Calculated properties

## (110)-oriented orthorhombic InAuPdPt surface in Pmm2, thickness t = 4.8 Å
DFT-PBE results
E_vac − E_F: 4.8 eV

## (001)-oriented orthorhombic zirconium ruthenium phosphide surface, thickness t = 7.3 Å
DFT-PBE results
E_vac − E_F: 3.0 eV

## Ta3SeS5, sheet
DFT-PBEsol results
E_vac − E_F: 5.8 eV

## 3R-tantalum disulphide, 2D sheet, 2 layers thick
PBE+D3(BJ) results
E_vac − E_F: 6.0 eV
expt.: TaS2 (P63/mmc): work function = 5.6 eV